First-principles data

| compound | symmetry | case | functional | remark | result | measured |
|---|---|---|---|---|---|---|
| Cs2CaCl4 | #139 | - | DFT (LDA) | - | computed smallest direct gap 4.835 eV | - |
| In2BP3 | Imm2 | - | DFT (r2SCAN) | - | volume 20 Å³ per atom | - |
| Li2SrCaAs2 | #164 | - | hybrid DFT (HSE06) | - | formation energy -1.2 eV per atom | - |
| Ta2AgCl12 | P-1 | - | rVV10 | - | volume 25 Å³ per atom | - |
| AgAlSn | #216 | - | RPA@r2SCAN | - | formation energy 0.1 eV per atom | - |
| BaSrHf2O6 | #146 | at a pressure of 5 GPa | DFT (r2SCAN) | without LO-TO splitting | highest zone-center phonon 701 cm⁻¹ | - |
| ScAuSe2 | #166 | - | DFT-PBEsol | - | formation energy -1.0 eV per atom | - |
| Sr2RuGa | R3m | +1.5% biaxial strain in the (0001) plane, other dimensions held | PET-MAD-S 1.6 (machine-learned potential) | - | energy relative to the unstrained cell 5.283 meV/atom; mean in-plane stress, positive in tension 1.646 GPa | - |
| KLiS | #187 | - | DFT-PBEsol | - | volume 22 Å³ per atom | - |
| Sn2BiSbS5 | #160 | - | rVV10 | - | lattice constant a 4.050 Å; lattice constant c 50.59 Å; density 5.050 g/cm³; mean distance to the nearest neighbour 2.756 Å | - |
| In3Al2Sb2As3 | #160 | - | DFT-PBEsol | - | volume 28 Å³ per atom | - |
| Sr2Sb2O2S3 | C2/m | -1.2% biaxial strain in the (001) plane | MACE-MPA-0 (machine-learned potential) | - | energy relative to the unstrained cell 1.816 meV/atom; mean in-plane stress, positive in tension -1.087 GPa | - |
| Zn3Hg3Se2S4 | #8 | - | OFR2 | doubtful: it includes the strain energy of another functional's geometry | formation energy -0.5 eV per atom | - |
| NaRhS2 | P-3m1 | - | WC | - | formation energy -0.8 eV per atom | - |
| Bi2SeS | #160 | - | DFT-PBEsol | - | density 8.687 g/cm³; mean distance to the nearest neighbour 2.935 Å; lattice constant a 3.792 Å; lattice constant c 24.36 Å; mean distance from the Bi site to its 6 nearest neighbours 2.987 Å | - |
| TeSeO6 | R-3 | - | hybrid DFT (HSE06) | - | computed band gap 2.6 eV | - |
| Y2Ir2In | #71 | -3% biaxial strain parallel to (100) | DFT (r2SCAN) | - | lowest optical phonon at the zone centre (negative if imaginary) 70.45 cm⁻¹ | - |
| Li3InAl2Te6 | I-4 | - | DFT (r2SCAN) | - | static dielectric constant 8 | - |
| HfCrSi2C4 | #156 | at the lattice parameters of HfMoSi2C4 | DFT-PBEsol | - | lowest optical phonon at the zone centre (negative if imaginary) 54.06 cm⁻¹ | - |
| Ca2Os2Ge2C | #12 | +3.6% shear deformation between [010] and [001] | hybrid DFT (HSE06) | - | computed band gap 0.0 eV | - |
| Sc2ZnSnO6 | #146 | +2% [0001] uniaxial strain | DFT (r2SCAN) | - | computed smallest direct gap 3.728 eV | - |
| InAl2P3 | Pmn21 | - | DFT (r2SCAN) | - | computed band gap 1.5 eV | - |
| SnGe5N8 | Pm | - | hybrid DFT (HSE06) | doubtful | hole mass (harmonic mean over directions) 5.292 m_e | - |
| Hf2GaN | #194 | - | DFT-PBEsol | without LO-TO splitting | highest zone-center phonon 549 cm⁻¹ | - |
| ZnNi5V4O16 | #12 | - | DFT (r2SCAN) | doubtful | electron effective mass 3.39 electron masses | - |
| TiNBr | #166 | - | rVV10 | - | lowest optical phonon at the zone centre (negative if imaginary) 77.93 cm⁻¹ | - |
| InAlPAs | #160 | +3% biaxial strain parallel to (0001) | PBEsol+D3(BJ) | - | energy relative to the unstrained cell 19.39 meV/atom; mean in-plane stress, positive in tension 4.258 GPa | - |
| LiCa2La3Co3Cu3 | C2 | - | hybrid DFT (HSE06) | - | volume 22 Å³ per atom | - |
| Pt2CuZn | #47 | - | DFT (LDA) | - | density of states within about 0.2 eV of the Fermi level 0.356 states/eV per atom; mean Fermi velocity 7.050 10⁵ m/s | - |
| SrCd2F6 | P-31m | - | DFT-PBEsol | - | formation energy -2.7 eV per atom | - |
| AlN | #136 | - | hybrid DFT (HSE06) | - | computed smallest direct gap 5.250 eV | AlN (F-43m): smallest direct gap 5.93 eV (film, spectroscopic ellipsometry) |
| Sr2CN2F2 | #164 | -0.5% [1-100] uniaxial strain | optPBE-vdW | - | lowest optical phonon at the zone centre (negative if imaginary) 67.30 cm⁻¹ | - |